DFT results

At the PBEsol level, Cd2 Hg1 Mg2 S5 [R3m] shows a length of lattice vector a of 4.087 Å, a cell parameter along the c axis of 49.83 Å, a mass density of 4.384 g/cm^3, an average nearest-neighbour interatomic distance of 2.485 Å and a shortest interatomic distance of 2.442 Å.
At the r2SCAN level, Zr incorporated on the Nb sublattice in ordered Ta0.5Nb0.5As [Imm2] (Zr doping level: 20%) shows a length of lattice vector a of 3.467 Å, a unit cell dimension b of 3.466 Å, a cell parameter along the c axis of 11.81 Å, a mean dopant-site bond length (CN = 6) of 2.673 Å and a relative variation of the volume per atom of 1.435 %.
According to PBE, NbPS [Immm] has a length of lattice vector a of 3.452 Å, a unit cell dimension b of 4.728 Å, a cell parameter along the c axis of 11.99 Å, a mass density of 5.294 g/cm^3, an average nearest-neighbour interatomic distance of 2.478 Å and a shortest interatomic distance of 2.247 Å. As measured, it has a = 3.438, b = 4.725, c = 11.88 Å (diffraction, on the paper's own axes) and a density of 5.29 g/cm³ (powder).
According to PBEsol, La substituting for Y in YRh2 [Fd-3m] (25% La) has a length of lattice vector a of 7.480 Å, a mean dopant-site bond length (CN = 16) of 3.151 Å and a relative variation of the volume per atom of 1.568 %.
At the PBE level, a (010) thin film of Pt1 Si2 Ti1 (film thickness ~13 Å, plane indexed on the ordered lattice) shows a length of lattice vector a of 3.071 Å, a unit cell dimension b of 5.982 Å, an average nearest-neighbour interatomic distance of 2.491 Å and a vertical distance between the top and bottom atoms of 11.80 Å.
According to PBE, Mn incorporated on the Ru sublattice (site 3 of 4) in Ir1 Ru4 [P-3m1] (Mn doping level: 4.17%) has a length of lattice vector a of 2.723 Å, a cell parameter along the c axis of 21.55 Å, a mean dopant-site bond length (CN = 12) of 2.664 Å and a relative variation of the volume per atom of -0.582 %.
According to PBEsol, Ge1 Pt1 Ti1 [I-4m2] (at a (001) biaxial strain of +0.8%, indices referred to the ordered structure's axes) has a length of lattice vector a of 4.218 Å and a cell parameter along the c axis of 5.865 Å.
At the PBEsol level, C incorporated on the As sublattice (site 2 of 6) in Al3 As6 Ga2 In1 [P3m1] (C doping level: 16.7%) shows a length of lattice vector a of 3.917 Å, a cell parameter along the c axis of 19.67 Å, a mean dopant-site bond length (CN = 4) of 2.236 Å and a relative variation of the volume per atom of -8.390 %.
According to LDA, Al3 Au1 Co1 [P3m1] has a length of lattice vector a of 4.092 Å and a cell parameter along the c axis of 5.076 Å.
According to r2SCAN, Ga incorporated on the Si sublattice (site 5 of 9) in ordered Ge0.1Si0.9 [R3m] (substitution level 1/36) has a length of lattice vector a of 3.863 Å, a cell parameter along the c axis of 47.42 Å, a mean dopant-site bond length (CN = 4) of 2.394 Å and a relative variation of the volume per atom of 0.363 %.
At the PBEsol level, Nb1 O5 Ta1 [Pmn2_1] shows a length of lattice vector a of 3.824 Å, a unit cell dimension b of 3.898 Å, a cell parameter along the c axis of 12.93 Å, a mass density of 6.099 g/cm^3, an average nearest-neighbour interatomic distance of 1.876 Å and a shortest interatomic distance of 1.797 Å.
At the PBEsol level, Co1 S6 Ta3 [P6_322] shows a length of lattice vector a of 5.670 Å, a cell parameter along the c axis of 11.49 Å, a mass density of 8.244 g/cm^3, an average nearest-neighbour interatomic distance of 2.335 Å and an average distance d_avg from Ta to the 6 nearest atoms of 2.461 Å. In the lab, Co1 S6 Ta3 (P6322) shows a = 5.74, c = 11.932 Å (ordered 2s-NbS2 superstructure, X-ray powder diffraction).
According to r2SCAN, Hf substituting for Nb (site 5 of 6) in TiNb3C2N2 [P3m1] (16.7% Hf) has a length of lattice vector a of 3.015 Å, a cell parameter along the c axis of 22.60 Å, a mean dopant-site bond length (CN = 6) of 2.294 Å and a relative variation of the volume per atom of 1.238 %.
According to r2SCAN, Bi substituting for As (site 2 of 3) in Al2PAs [Pm] (1 in 12) has a length of lattice vector a of 6.860 Å, a unit cell dimension b of 3.962 Å, a cell parameter along the c axis of 9.709 Å, a mean dopant-site bond length (CN = 4) of 2.631 Å and a relative variation of the volume per atom of 1.424 %.
According to PBE+D3(BJ), Pt1 S1 Se1 [P2/m] has a length of lattice vector a of 4.804 Å, a unit cell dimension b of 3.662 Å, a cell parameter along the c axis of 6.361 Å and an angle between the a and c axes of the conventional cell of 90.71 °.
According to PBEsol, a nanosheet of tungsten(IV) telluride (biaxial strain ε_∥ = +1%) has a length of lattice vector a of 3.522 Å and a vertical distance between the top and bottom atoms of 3.605 Å.
At the PBEsol level, Ge2 Hf1 O8 Zr1 [I-4m2] shows a length of lattice vector a of 6.678 Å and a cell parameter along the c axis of 6.253 Å.
At the r2SCAN level, Ga incorporated on the Pt sublattice (site 2 of 3) in Ir1 Pt3 Si4 [Pm] (Ga doping level: 16.7%) shows a length of lattice vector a of 5.523 Å, a unit cell dimension b of 3.637 Å, a cell parameter along the c axis of 5.971 Å, a mean dopant-site bond length (CN = 10) of 2.699 Å and a relative variation of the volume per atom of 1.265 %.
At the PBEsol level, Mg1 O3 Zn2 [Cm] shows a length of lattice vector a of 16.74 Å, a unit cell dimension b of 3.235 Å, a cell parameter along the c axis of 5.565 Å, a mass density of 4.743 g/cm^3, an average nearest-neighbour interatomic distance of 1.969 Å and an angle between the a and c axes of the conventional cell of 109.3 °.
At the r2SCAN level, Cd incorporated on the Mg sublattice in Al2 Cu1 Mg1 [Cmcm] (substitution level 1/12) shows a length of lattice vector a of 3.982 Å, a unit cell dimension b of 9.228 Å, a cell parameter along the c axis of 7.078 Å, a mean dopant-site bond length (CN = 13) of 2.993 Å and a relative variation of the volume per atom of 0.255 %.
According to PBEsol, Hf2ZrTiO8 [P-42m] has a length of lattice vector a of 5.024 Å and a cell parameter along the c axis of 5.037 Å.
At the PBE level, Cd1 Mg1 O4 Zn2 [Pm] shows a length of lattice vector a of 5.402 Å, a unit cell dimension b of 3.360 Å and a cell parameter along the c axis of 5.903 Å.
At the PBEsol level, Cr2 Tl1 [I4/mmm] shows a length of lattice vector a of 3.033 Å, a cell parameter along the c axis of 9.548 Å, a mass density of 11.66 g/cm^3, an average nearest-neighbour interatomic distance of 2.537 Å and a shortest interatomic distance of 2.383 Å.
At the PBEsol level, N2 Sc1 Y1 [Cm] shows a length of lattice vector a of 10.95 Å, a unit cell dimension b of 3.298 Å and a cell parameter along the c axis of 9.364 Å.
At the PBEsol level, a (11-20) thin film of ordered Sc0.5Al0.5N (~8 Å thick ({110} of the parent cubic lattice)) shows a length of lattice vector a of 5.197 Å, a unit cell dimension b of 5.251 Å, an average nearest-neighbour interatomic distance of 2.011 Å and a vertical distance between the top and bottom atoms of 6.144 Å.
According to PBEsol, Ti2CrN3 [Immm] has a length of lattice vector a of 2.955 Å, a unit cell dimension b of 4.172 Å, a cell parameter along the c axis of 8.773 Å, a mass density of 5.827 g/cm^3, an average nearest-neighbour interatomic distance of 2.056 Å and a shortest interatomic distance of 2.050 Å.
According to PBEsol, Cu1 Mn2 Sn1 [Ama2] has a length of lattice vector a of 4.279 Å, a unit cell dimension b of 9.409 Å, a cell parameter along the c axis of 5.440 Å, a mass density of 8.861 g/cm^3, an average nearest-neighbour interatomic distance of 2.539 Å and a shortest interatomic distance of 2.451 Å.
According to PBE, Ga incorporated on the Ti sublattice (site 2 of 3) in Ba2 O9 Sr1 Ti3 [P4mm] (substitution level 1/6) has a length of lattice vector a of 3.973 Å, a cell parameter along the c axis of 12.37 Å, a mean dopant-site bond length (CN = 5) of 2.009 Å and a relative variation of the volume per atom of -0.220 %.
At the r2SCAN level, Al1 As1 In1 Sb1 [P3m1] shows a length of lattice vector a of 4.331 Å and a cell parameter along the c axis of 21.37 Å.
At the PBEsol level, orthorhombic tridymite (silicon(IV) oxide) [C222_1] shows a length of lattice vector a of 5.000 Å, a unit cell dimension b of 8.878 Å, a cell parameter along the c axis of 8.313 Å, a mass density of 2.163 g/cm^3, an average nearest-neighbour interatomic distance of 1.615 Å and a shortest interatomic distance of 1.610 Å. As measured, it has a = 5.034, b = 8.755, c = 8.212 Å (diffraction, on the paper's own axes) and a density of 2.26 g/cm³ (α-tridymite).
According to PBEsol, N incorporated on the O sublattice (next to 1 Al and 2 Ga) in Al1 Ga1 O3 [Cc] (substitution level 1/24) has a length of lattice vector a of 9.827 Å, a unit cell dimension b of 5.650 Å, a cell parameter along the c axis of 5.033 Å, a mean dopant-site bond length (CN = 3) of 1.891 Å and a relative variation of the volume per atom of 0.864 %.
According to PBE+D3(BJ), LuNbS6 [Pm] has a length of lattice vector a of 5.053 Å, a unit cell dimension b of 3.474 Å, a cell parameter along the c axis of 9.008 Å, a mass density of 4.865 g/cm^3, an average nearest-neighbour interatomic distance of 2.313 Å and an angle between the a and c axes of the conventional cell of 96.65 °.